PrCrO3 (Pm-3m): calculated and measured properties

Lattice constant a
- calculated, GGA-PBEsol: 3.797 Å
- measured: 3.89 Å (diffraction)

Volume
- calculated, GGA-PBEsol: 10.95 Å³/atom
- measured: 11.77 Å³/atom (diffraction)